crystal & symmetry & system & theory & result & experimental value \\
\hline
scandium cobalt silicide ScCo2Si2 & Pbcm & - & r²SCAN & V/N 12.7 Å3/atom & - \\
barium iodide & Pnma & - & GGA-PBE & V/N 50.8 Å3/atom & - \\
zinc dichloride & P-31m & - & HSE & calculated direct band gap 3.79 eV & - \\
silicon dibromide & P-1 & - & r2SCAN+D4 & magnetic moment per atom 0.00 μ_B/atom & - \\
NbRu2Be intermetallic & Fm-3m & (110) facet & r²SCAN & E_vac − EF 4.54 eV & - \\
lutetium manganese copper carbide Lu10Mn12CuC18 & Cm & - & r²SCAN & enthalpy of formation -0.32 eV atom⁻¹ & - \\
Mn3As2 & Pmc21 & - & r²SCAN & theoretical density 5.89 g/cm3; E_hull (compound itself excluded from the hull) 29 meV/atom; cohesive energy (E_coh) 3.50 eV atom⁻¹; DOS at the Fermi level 0.18 per eV per atom & - \\
rubidium scandium chloride RbScCl3 & Pnma & - & r²SCAN & largest local moment 0.62 Bohr magnetons; μ_0M_s 0.00 T; absolute value of the spin polarization at EF 0.0 %; FM stabilisation energy against the most favourable competing order -5.5 meV per magnetic atom & - \\
Rb2HgPdCl6 & I4/m & - & r2SCAN+rVV10 & magnetic moment per atom 0.00 μ_B/atom & - \\
Te11Cl2 & C2 & - & r2SCAN+D3 & enthalpy of formation -0.11 eV atom⁻¹ & - \\
perovskite cerium scandate & - & pH: 7 & a Pourbaix diagram (r2SCAN, with tabulated energies of ions and oxides) & energy above the Pourbaix hull at pH = 7 and E = 1.23 V 0.33 eV atom⁻¹; dissolved plus gaseous atom fraction on an O- and H-free basis (pH = 7, E = 1.23 V) 0.0 %; volume ratio of oxygen-containing solid products to the parent phase at pH 7 and 1.23 V 1.1 & - \\
Pd3B & Pnma & - & GGA-PBE & enthalpy of formation -0.26 eV atom⁻¹ & - \\
cubic perovskite rubidium cobalt fluoride & - & - & PBEsol+U+V & d character of the VBM (PBEsol+U+V) 49 %; mean linear-response U 7.23 eV; average metal–ligand intersite Hubbard V from linear response 1.26 eV & - \\
lithium telluride LiTe & P6_3/mmc & - & r²SCAN & magnetic moment per atom 0.00 μ_B/atom & - \\
Mn5Ga3 intermetallic & P4/mmm & - & r²SCAN & largest local moment 3.79 Bohr magnetons; μ_0M_s 0.00 T; absolute value of the spin polarization at EF 0.0 %; FM stabilisation energy against the most favourable competing order -62 meV per magnetic atom & - \\
PdIn3 & Cmcm & - & r²SCAN & V/N 22.9 Å3/atom & - \\
lanthanum osmium iodide LaOsI & P-3m1 & - & vdW-DF-cx & enthalpy of formation -0.75 eV atom⁻¹ & - \\
ZIS & R3m & - & r2SCAN+rVV10 & V/N 22.7 Å3/atom & volume = 22.90 Å³/atom (diffraction) \\
manganese iron arsenide MnFe2As & Fm-3m & - & GGA-PBE & V/N 11.6 Å3/atom & - \\
NaLaOsN4 & P21 & - & r²SCAN & V/N 19.3 Å3/atom & - \\
manganese molybdenum chloride MnMoCl6 & R-3 & - & r2SCAN+rVV10 & theoretical density 3.41 g/cm3; E_hull (compound itself excluded from the hull) 27 meV/atom; cohesive energy (E_coh) 3.50 eV atom⁻¹; DOS at the Fermi level 0.12 per eV per atom & - \\
CaTiS2 & R-3m & - & GGA-PBEsol & V/N 17.7 Å3/atom & - \\
Co2S3 & R-3c & - & r2SCAN+rVV10 & V/N 13.8 Å3/atom & - \\
lithium chromium fluoride LiCr2F6 & P1 & - & r²SCAN & V/N 11.7 Å3/atom & - \\